PBEsol gives RuLaSi$_2$ [Cmcm] a mean atomic volume of 18.7 Å³ per atom.
MACE-MPA-0 (machine-learned potential) predicts that PuRu3B2 [P6/mmm] has a mean atomic volume of 13.4 Å³ per atom.
r²SCAN predicts that Al$_3$BN$_3$Sb [Amm2] has a mean atomic volume of 13.2 Å³ per atom.
PET-OMat-S (machine-learned potential) gives Pb6S2SeTe3 [Pmmm] (+1.5% biaxial strain in the (001) plane) a mean atomic volume of 32.6 Å³ per atom.
r²SCAN predicts that Al$_5$LiIr$_6$ [Cmmm] has a mean atomic volume of 13.2 Å³ per atom.
HSE06 gives In$_3$YB$_4$O$_{12}$ [R32] (P = 16 GPa) a mean atomic volume of 10.3 Å³ per atom.
PBEsol gives Cu$_6$AgNi [P2/m] (P = 5 GPa) a mean atomic volume of 11.6 Å³ per atom.
r2SCAN-L predicts that PbMgKCs [Amm2] has a mean atomic volume of 44.4 Å³ per atom.
As measured, MnSi (P213) has a volume of 11.82 Å³/atom (diffraction). PBEsol gives B20 MnSi [P2$_1$3] a mean atomic volume of 11.2 Å³ per atom.
r²SCAN predicts that ZrSc$_4$N$_5$ [I4/m] (-1% (100) biaxial strain) has a mean atomic volume of 11.3 Å³ per atom.
r²SCAN predicts that Ga$_2$CuTi [Cmcm] has a mean atomic volume of 14.7 Å³ per atom.
PBEsol predicts that Sc2InB2N5 [R3m] (at 1.5 GPa) has a mean atomic volume of 11.3 Å³ per atom.
r2SCAN+D3(BJ) gives Ti$_4$ZrSe$_{10}$ [P-3m1] (P = 2 GPa) a mean atomic volume of 21.4 Å³ per atom.
CAM-B3LYP gives Al$_3$InSb$_3$As [P3m1] (+1% (11-20) biaxial strain) a mean atomic volume of 29.2 Å³ per atom.
r2SCAN+rVV10 predicts that CrW$_2$Te$_4$Se$_2$ [P3m1] (NSP calculation) has a mean atomic volume of 24.2 Å³ per atom.
r²SCAN gives Al$_{10}$NiCo$_3$Ti$_2$ [Amm2] (uniaxial strain ∥ [010]: -0.8%) a mean atomic volume of 13.5 Å³ per atom.